When an N atom (in C4H12N2Sn; bonded to 2 C and Sn, and to W of the surface) of reacted Sn(NMe2)4 (split into C4H12N2Sn (on W) and 2 × C2H6N (on W)) on clean W(110) surface (adsorbed at a surface density of 0.88 × 10¹⁴ per cm²) is calculated with RPBE ΔSCF on r²SCAN+rVV10 geometries (remark: not checked against measurements; other products may be lower), the core-level N 1s binding-energy shift (relative to N bonded to 2 C and Sn in gaseous Sn(NMe2)4, after adding the adsorbate-free surface's work function) is -0.12 eV.
We ran r2SCAN on the 24 Ga atoms in glassy InGaZnO4 (defect-free quenched configuration #1) (remark: not checked against measurements; a learned potential made the glass) and found that its mean initial-state Ga 1s binding-energy shift (of the 19 bonded to 4 O, relative to the mean of all) is -0.01 eV and its mean initial-state Ga 1s binding-energy shift (of the 5 bonded to 5 O, relative to the mean of all) is 0.03 eV.
We ran TASK on r²SCAN geometries on β-Ga2O3 (C2/m) with Ge on 8.33% of the Ga sites (3.2×10²¹ cm⁻³) (periodic array of neutral dopants, site beside 4 O, at the undoped r2SCAN lattice, site symmetry m, no spin-orbit coupling) (remark: not checked against measurements; another form is close in energy, and other methods may prefer it) and found that its dopant scattering potential for electrons (rms matrix element times cell volume, between states 0.87 Å⁻¹ apart and 1.74 eV from the band edge) is 130 eV Å³.
When isolated Cu(ads) on biaxially strained Ir(111) (ε = −3%, compressive) is calculated with transition-state theory on PBEsol with r²SCAN+rVV10's prefactor (remark: not checked against measurements; only a scale, as the barrier is under 3 kT), the rate per path of hopping in the easiest direction (400 °C) is 1.7e+11 s⁻¹.
We ran rev-vdW-DF2 on HfI4 in C2/c, monoclinic (remark: has imaginary modes) and found that its volume is 41.0 Å³/atom. In the lab, it shows a volume of 40.23 Å³/atom (diffraction).
When a B atom (bonded to 3 Cl, and to O of the surface) of intact adsorbed BCl3 on hydroxylated monoclinic HfO2(-111), with 2.3 terminal OH and 2.3 bridging OH per nm² (coverage 0.76 per nm²) is calculated with HSE06 ΔSCF on r²SCAN+rVV10 geometries (remark: its lab check passed, but had no case like this; a bond of the surface opens), the core-level B 1s binding energy (from the vacuum level of the adsorbate-free surface, calibrated to one measured line) is 197.84 eV.
When tetrakis(dimethylamido)hafnium adsorbed on a full inhibitor layer of aniline (bound by aniline → C6H6N* + ½ H2; 2.0 per nm²) on clean Co(0001) surface (in-plane cell area 1.47 nm²) is calculated with r²SCAN+rVV10 (remark: the inhibitors move aside, over an unknown barrier), the shortest distance from the molecule's N to an inhibitor's H is 2.16 Å, the height of the precursor's Hf above the undisturbed layer's top heavy atom is 3.4 Å and the net Bader charge of the adsorbed molecule is 0.00 e.
We ran r2SCAN on a Zn atom (with a share of the trapped electrons; neighbours O at 1.96, 2.00 and 2.08 Å; nearest metal Zn at 2.58 Å; 5.12 Å from the defect) at interstitial H (charge -1; as a hydroxyl; nearest metals Zn at 2.5 Å, In at 2.5 Å, Zn at 2.6 Å, Zn at 2.6 Å and In at 2.7 Å) in amorphous oxide with a metal composition of In:Ga:Zn = 1:1:4 (remark: not checked against measurements; a learned potential made the glass; it may ionize in a larger cell; metals trap two of the electrons, and in HSE06 such forms are almost never as stable as charge +1; includes a lasting rearrangement of the glass; without the cell's charged background, about 0.2 eV higher per unit of positive charge; with the core hole its sign may differ) and found that its initial-state Zn 1s binding-energy shift (relative to its element's mean in the defect-free film) is 0.80 eV and its initial-state Zn 1s binding-energy shift (relative to the same atom without the defect) is 0.69 eV.
We ran HSE06 on a N atom occupying an O lattice site neighboring an O monovacancy in α-Al2O3 in R-3c, rhombohedral (charge 0, spin 1/2, about C1 symmetry, nucleus: Al with 5 O at 1.87 to 2.04 Å and 1 N at 1.88 Å, 5.76 Å from the atom with the most spin) and found that its quadrupole coupling eQVzz/h of ²⁷Al is -7.21 MHz, its field-gradient asymmetry η is 0.48, its net spin on the atom (in its Voronoi cell) is 0.009 electrons, its net s spin on the atom (in its PAW sphere) is 0.003 electrons, its net p spin on the atom (in its PAW sphere) is 0.003 electrons and its net d spin on the atom (in its PAW sphere) is 0.001 electrons.
We ran r2SCAN on 3C-SiC:Sn (F-43m, 1.56% of Si sites, [Sn] = 7.6×10²⁰ cm⁻³) (periodic dopants in the neutral charge state, lattice vectors of the r2SCAN-relaxed undoped host, spin-orbit effects omitted) (remark: the same calculation in HSE06 missed its lab check) and found that its calculated change in the band gap on doping (between the host-like band edges) is -0.005 eV.
When the step in which adsorbed CH3C(O)O and adsorbed O react to give adsorbed CH2C(O)O and adsorbed OH on Mo(110) is calculated with RPBE//rev-vdW-DF2 (remark: not checked against measurements), the reaction energy (each species adsorbed separately) is 1.03 eV.
We ran RPBE//rev-vdW-DF2 on CF3CO* → CF3* + CO* on Rh(111) precovered with 4.0 N atoms/nm² (slab cell with a surface area of 1.01 nm²) and found that its activation barrier from the adsorbed reactant is 1.49 eV, its reverse activation barrier from the separately adsorbed products is 2.37 eV and its energy of the transition state less that on the clean surface, both relative to the gas is 0.40 eV.
When an O atom (bonded to 1 In, 1 Ga and 2 Zn; 3.00 Å from the defect) at an O vacancy (charge 0; the missing O was bonded to 2 In, 1 Ga and 1 Zn; nearest metals Ga at 1.7 Å, In at 2.1 Å, In at 2.4 Å, Zn at 2.7 Å and Zn at 2.9 Å) in amorphous In-Ga-Zn oxide (In:Ga:Zn = 2:1:3) is calculated with LAK on r²SCAN geometries (remark: such values missed their lab check; a learned potential made the glass; it may ionize in a larger cell), the quadrupole coupling C_Q of ¹⁷O is -1.61 MHz.
When the reaction RuO4 → RuO3* + O* at a full inhibitor layer of 1,3-dimethylimidazol-2-ylidene (bound by IMe → C5H7N2* + ½ H2; 3.4 per nm²), less one molecule per cell, on bare TiN(100) surface (cell footprint 1.78 nm², gas pressure set to 10 Pa) is calculated with transition-state theory on r²SCAN+rVV10 (remark: not checked against measurements; from a constrained structure, not a true saddle; its electronic state is in doubt; other bonds change too; with estimated vibrations), the log10 of the net rate per site in s⁻¹, ignoring competing reactions (150 °C) is 4.3, the log10 of the net rate per site in s⁻¹, ignoring competing reactions (250 °C) is 4.3 and the log10 of the net rate per site in s⁻¹, ignoring competing reactions (350 °C) is 4.2.
We ran transition-state theory on rev-vdW-DF2//r²SCAN+rVV10 on the reaction Si-H* + Si2Cl6 → Si-Si(SiCl3)Cl2* + HCl (ligand exchange on a hydrogen-ended surface; SiCl3 = trichlorosilyl) on Si(111), with one H on each top Si atom (1.15 nm² cell) (remark: not checked against measurements) and found that its log10 of the rate of crossing the barrier in s⁻¹ (from the gas at 1 Torr, per free site, 100 °C) is -24.1, its log10 of the rate of crossing the barrier in s⁻¹ (from the gas at 1 Torr, per free site, 200 °C) is -18.9, its log10 of the rate of crossing the barrier in s⁻¹ (from the gas at 1 Torr, per free site, 300 °C) is -15.4, its log10 of the rate of crossing the barrier in s⁻¹ (from the gas at 1 Torr, per free site, 400 °C) is -13.0, its log10 of the rate constant of crossing the barrier in s⁻¹ (from the adsorbed state, 100 °C) is -16.3 and its log10 of the rate constant of crossing the barrier in s⁻¹ (from the adsorbed state, 200 °C) is -10.2.
We ran harmonic transition-state theory on r²SCAN+rVV10//rev-vdW-DF2 on the reaction Rh(CH2CHCH2)2(CH2CCH2)* → Rh(CH2CHCH2)2* + CH2CCH2* on Si-terminated MnP-type RhSi(011) (axes b < a < c) (remark: the same calculation in rev-vdW-DF2 missed its lab check on barriers) and found that its log10 of the forward rate constant in s⁻¹ (200 °C) is 4.6, its log10 of the forward rate constant in s⁻¹ (300 °C) is 6.0, its log10 of the forward rate constant in s⁻¹ (400 °C) is 6.9 and its log10 of the backward rate constant in s⁻¹ (300 °C, per site at unit coverages) is 0.5.
When a C atom (in C9H24HfN3; bonded to 3 H and C; one of 3 alike) of the adsorbed product of the step O-H* + Hf(NEtMe)4 → O-Hf(NEtMe)3* + HNEtMe on amorphous SiO2 with 4.1 OH per nm² (coverage 0.69 per nm²) is calculated with r²SCAN+rVV10 (remark: one small patch, and a learned potential made the glass; the surface is metastable, as it has a lower form; the product may have lower forms), the shortest bond length C-H is 1.09 Å, the longest bond length C-H is 1.10 Å, the bond length C-C is 1.52 Å and the height above the adsorbate-free surface's top heavy atom is 1.3 Å.
We ran ωB97M-V//ωB97X-D3(BJ) on the gas-phase dissociation LaMeCl2⁻ → LaCl2 + CH3⁻ (remark: not checked against measurements) and found that its dissociation energy at 0 K is 3.89 eV.
We ran HSE06 on r²SCAN+rVV10 geometries on tetragonal (P42/nmc) HfO2 with Gd on 6.25% of the cation sites and compensating vacancies on 1.56% of the O sites (stress-free, one quasi-random Hf30Gd2O63 cell) (remark: not checked against measurements; 4f levels left out) and found that its highest filled level relative to the polar Pca21 phase's (aligned at the anions) is -0.11 eV and its lowest empty level relative to the polar Pca21 phase's (aligned at the anions) is 1.13 eV.
When CO_Se defect in free-standing single-layer 2H-WSe2 is calculated with r²SCAN+rVV10, the most stable charge with Fermi level in mid gap is 0.00 e.
We ran r²SCAN+rVV10 on MoO2Cl2 on clean Ge(100)-p(2×2) with buckled dimers (0.78 intact molecules per nm²) and found that its shortest bond from adsorbate Mo to surface Ge is 2.75 Å, its shortest bond from adsorbate Cl to surface Ge is 2.44 Å, its shortest bond from adsorbate O to surface Ge is 1.99 Å, its largest change in Mo-Cl bond length on adsorption is 0.278 Å and its largest change in Mo-O bond length on adsorption is 0.105 Å.
We ran transition-state theory with Eckart tunneling on r²SCAN-D4//ωB97X-D3(BJ) on the gas-phase reaction Si(CH3)3(NHSi(CH3)3) + Si(O)(OSiH3)3 → Si(CH2)(CH3)2(NHSi(CH3)3) + Si(OH)(OSiH3)3 (second reactant: a molecular model of a non-bridging oxygen, which is an Si-O radical; surface modeled: silica) (remark: not checked against measurements; overstated, as the saddle lies below the reactants) and found that its log10 of the rate constant in cm³ molecule⁻¹ s⁻¹ (100 °C, high-pressure limit) is -12.1, its log10 of the rate constant in cm³ molecule⁻¹ s⁻¹ (200 °C, high-pressure limit) is -13.3, its log10 of the rate constant in cm³ molecule⁻¹ s⁻¹ (300 °C, high-pressure limit) is -14.1 and its log10 of the rate constant in cm³ molecule⁻¹ s⁻¹ (400 °C, high-pressure limit) is -14.6.
When monoclinic HfO2, space group P21/c, with Lu on 12.5% and Ta on 12.5% of cation sites (no applied stress, one SQS realization with cell contents Hf24Lu4Ta4O64) is calculated with PBEsol, the mean static permittivity (at fixed strain) is 19.1, the lowest principal static permittivity (at fixed strain) is 15.5, the middle principal static permittivity (at fixed strain) is 19.7 and the highest principal static permittivity (at fixed strain) is 22.0.
We ran rev-vdW-DF2 on cyclo[CH2CH2CHCHCH] adsorbed on Mo/Si-terminated tetragonal MoSi2(110) and found that its shortest bond from adsorbate C to surface Si is 1.96 Å, its shortest bond from adsorbate C to surface Mo is 2.21 Å, its shortest bond from adsorbate H to surface Mo is 2.17 Å, its longest C-C bond length within the adsorbate is 1.55 Å and its C-H bond length within the adsorbate is 1.14 Å.